DFT results

Compound & Symmetry & System & lab value & Theory & Volume per atom [Å^3/atom] \\
\hline
NaS (disodium disulfide) & P-62m & under 6 GPa pressure & NaS (R-3m) at ambient pressure: volume = 26.23 Å³/atom (diffraction) & DFT-LDA & 18.5 \\
ordered BaTe0.25Se0.75 & Pm-3m & - & - & DFT (PBE) & 38.8 \\
BaGePPd2 & P4mm & - & - & DFT (PBEsol) & 19.7 \\
alpha-zirconium & P6_3/mmc & - & volume = 23.28 Å³/atom (diffraction) & SCAN & 23.3 \\
Au5Bi & R32 & under uniaxial strain of +0.8% in the [1-100] direction & - & DFT (PBE) & 20.1 \\
C4NbTi3 & P-43m & under uniaxial strain of -1% in the [110] direction & - & GFN1-xTB (tight binding) & 12.0 \\
ZnS & P3m1 & - & ZnS (4-layer polytype, P63mc): volume = 19.81 Å³/atom (diffraction) & Stillinger-Weber (force field) & 19.7 \\
rhombohedral CsGeBr3 & R3m & -1% biaxial strain in the (0001) plane & - & DFT (PBE) & 38.5 \\
MgF2 & Pa-3 & - & MgF2 (P42/mnm): volume = 10.87 Å³/atom (diffraction) & DFT (PBE) & 10.4 \\
MoSSe & P-6m2 & under 1 GPa pressure & - & PBE+D3(BJ) & 18.1 \\
MoNbSe4 & P-6m2 & (0001) biaxial strain, ε = -1.5% & - & rev-vdW-DF2 & 20.8 \\
TbCo4P12 & Im-3 & - & - & DFT (PBE) & 13.9 \\
Cu3NiRu & I4mm & (110) biaxial strain, ε = -2.4% & - & DFT (PBEsol) & 11.4 \\
GeInSbS4 & I-4m2 & - & - & SevenNet-l3i5 (machine-learned potential) & 23.1 \\
cubic ceric oxide & - & - & volume = 13.20 Å³/atom (diffraction) & MACE-MPA-0 (machine-learned potential) & 13.6 \\
ordered CuIn0.5Ga0.5O2 & C2/m & under uniaxial strain of +2% in the [001] direction & - & DFT (PBEsol) & 12.4 \\